Simulation summary

Crystal; Space group; Theory; Remark; Result; lab value
Tl2ThSnS4; P2/m; DFT-PBEsol; doubtful; harmonic average of the effective mass of holes over crystal directions 0.284 m_0; -
chalcopyrite copper gallium diselenide; I-42d; DFT-PBEsol; -; cell volume per atom 21.5 Å³/atom; volume = 21.76 Å³/atom (293 K, diffraction)
boron monosulfide; R3m; mBEEF; doubtful: it includes the strain energy of another functional's geometry; formation energy -0.46 eV atom⁻¹; -
Y₂RuCoZn; Imm2; PET-OMat-S (machine-learned potential); -; lowest zone-center optical phonon frequency (negative if imaginary) 99.87 cm^-1; -